DFT results

[MACE-MPA-0 (machine-learned potential)] PrKO2 (space group #166): mean atomic volume = 18.7 Å³ per atom; vs experiment: volume 17.83 Å³/atom (diffraction)
[rSCAN] Zr3TiBi4 (space group P3m1): mean atomic volume = 26.0 Å³ per atom
[r2SCAN+D3(BJ)] calcium hydride (CaH2) (space group #225): mean atomic volume = 13.1 Å³ per atom; vs experiment: CaH2 (Pnma): volume 12.25 Å³/atom (150 K, diffraction)
[PET-OMat-S (machine-learned potential)] Ga5N2Sb3 (space group #160): mean atomic volume = 22.0 Å³ per atom